Computed values

KS8 in I4/mmm
functional: MACE-MPA-0 (machine-learned potential)
remark: without LO-TO splitting
top optical phonon: 651 cm-1

WCdInF6 in P312
functional: r2SCAN
remark: doubtful: the cells may be in different spin or electronic states, so their differences needn't come from the stated change; without LO-TO splitting
top optical phonon: 609 cm-1

TaNb5S6 in P-31m, +2% biaxial strain in the (0001) plane
functional: HSE06
remark: without LO-TO splitting
top optical phonon: 385 cm-1

W7Ir in C2/m
functional: PBEsol
remark: without LO-TO splitting
top optical phonon: 214 cm-1

InGa3As3Sb in P3m1
functional: LDA
remark: without LO-TO splitting
top optical phonon: 263 cm-1

AlN in F-43m, +3.6% shear strain between [001] and [110]
functional: BEEF-vdW
remark: without LO-TO splitting
top optical phonon: 654 cm-1
observed: AlN (F-43m): highest zone-centre phonon = 646 cm⁻¹ (film, infrared spectroscopic ellipsometry)

CrB-type ScSi in Cmcm
functional: PET-OMAD-S (machine-learned potential)
remark: without LO-TO splitting
top optical phonon: 403 cm-1

MgTlBiCl6 in P312, biaxially strained by -1.2% in the (11-20) plane
functional: r2SCAN
remark: without LO-TO splitting
top optical phonon: 271 cm-1